At the DFT (PBEsol) level, CaPb2Sb2 (I4/mmm) (at 4 GPa) shows an average volume per atom of 29 Å^3/atom.

At the PBE+U level, Eu2Mn15Ga2C3 (R-3m) shows an average volume per atom of 13 Å^3/atom.

At the SevenNet-l3i5 (machine-learned potential) level, Hf5C2N3 (R-3m) (-3% biaxial strain in the (0001) plane) shows an average volume per atom of 12 Å^3/atom.

According to SevenNet-0 (machine-learned potential), K2Ge2Si2O7 (P-3m1) has an average volume per atom of 16 Å^3/atom.

According to GFN1-xTB (tight binding), Al5PAs4 (R3m) has an average volume per atom of 22 Å^3/atom.

According to DFT (PBEsol), ordered Sn0.2Si0.8C (P3m1) (+0.75% biaxial strain in the (0001) plane) has an average volume per atom of 12 Å^3/atom.

At the DFT (PBEsol) level, W3Ti (Cmmm) shows an average volume per atom of 16 Å^3/atom.

At the DFT (PBE) level, Mo6CoIr (Pm-3) (+1.5% biaxial strain in the (111) plane) shows an average volume per atom of 15 Å^3/atom.

At the PET-OMAD-S (machine-learned potential) level, Zn5Pb (R32) shows an average volume per atom of 18 Å^3/atom.

At the SevenNet-l3i5 (machine-learned potential) level, MoSiC2 (P6_3mc) (-1% biaxial strain in the (0001) plane) shows an average volume per atom of 11 Å^3/atom.

According to DFT-LDA, D023 zirconium trialuminide has an average volume per atom of 17 Å^3/atom. As measured, it has a volume of 17.34 Å³/atom (diffraction).

At the DFT (PBE) level, Sm2Fe4NiB4 (C2/m) shows an average volume per atom of 12 Å^3/atom.

According to PET-OMat-S (machine-learned potential), Pt3Pd3GeSi2 (Amm2) has an average volume per atom of 15 Å^3/atom.

At the DFT (PBEsol) level, ordered Sn0.3Si0.7 (I-4m2) (-1.5% uniaxial strain along [001]) shows an average volume per atom of 24 Å^3/atom.

According to DFT (PBE), Sr2LaRuO6 (R-3) has an average volume per atom of 15 Å^3/atom.

According to DFT (PBEsol), CuLaC2O6 (R-3) has an average volume per atom of 12 Å^3/atom.

At the MACE-MPA-0+D3(BJ) (machine-learned potential) level, berlinite aluminum phosphate shows an average volume per atom of 13 Å^3/atom. In experiments on it, the volume is 12.86 Å³/atom (diffraction).

According to DFT (PBEsol), Ba2ZrPbO6 (P4/mmm) has an average volume per atom of 15 Å^3/atom.

According to MACE-MPA-0 (machine-learned potential), ordered Mg0.5Cd0.5S (R3m) has an average volume per atom of 25 Å^3/atom.

According to rSCAN, ordered W0.4Mo0.6 (R-3m) (at 5 GPa) has an average volume per atom of 16 Å^3/atom.

At the PET-MAD-S 1.6 (machine-learned potential) level, indium phosphide (+2.4% biaxial strain in the (110) plane) shows an average volume per atom of 27 Å^3/atom. Experiment gives unstrained InP (F-43m) a volume of 25.27 Å³/atom (diffraction).

At the PET-OMAD-S (machine-learned potential) level, AgLi5AlSn (R3m) (-2.4% uniaxial strain along [0001]) shows an average volume per atom of 16 Å^3/atom.

At the DFT (PBE) level, In2GaAl2P5 (Cm) (-1% biaxial strain in the (001) plane) shows an average volume per atom of 23 Å^3/atom.

At the PET-MAD-S 1.6+D3(BJ) (machine-learned potential) level, K2SbNbO6 (P4/mmm) (at 15 GPa) shows an average volume per atom of 12 Å^3/atom.

At the DFT (PBEsol) level, Rb2ScAgCl6 (P4/mmm) (+2% uniaxial strain along [110]) shows an average volume per atom of 27 Å^3/atom.

At the rVV10 level, WZrS2Te2 (P-6m2) (+1.5% biaxial strain in the (0001) plane) shows an average volume per atom of 25 Å^3/atom.

At the BLYP level, NaCl-type zirconium monosulfide shows an average volume per atom of 19 Å^3/atom. Experiment gives ZrS (P4/nmm) a volume of 19.88 Å³/atom (diffraction).

At the DFT (PBEsol) level, CdHgZnTe3 (Imm2) shows an average volume per atom of 32 Å^3/atom.

At the PET-MAD-S 1.6 (machine-learned potential) level, NaMgAs (P4/nmm) shows an average volume per atom of 23 Å^3/atom. As measured, NaMgAs (P4/nmm) has a volume of 23.26 Å³/atom (diffraction).

According to DFT-LDA, Ni3Cu3Sn2 (Pmm2) (-1.2% biaxial strain in the (001) plane) has an average volume per atom of 13 Å^3/atom.

At the PBE+D3(BJ) level, MnReS4 (P-1) (-1.5% uniaxial strain along [001]) shows an average volume per atom of 17 Å^3/atom.

At the DFT-LDA level, Pb3Ge2Si (P3m1) (at 0.5 GPa) shows an average volume per atom of 28 Å^3/atom.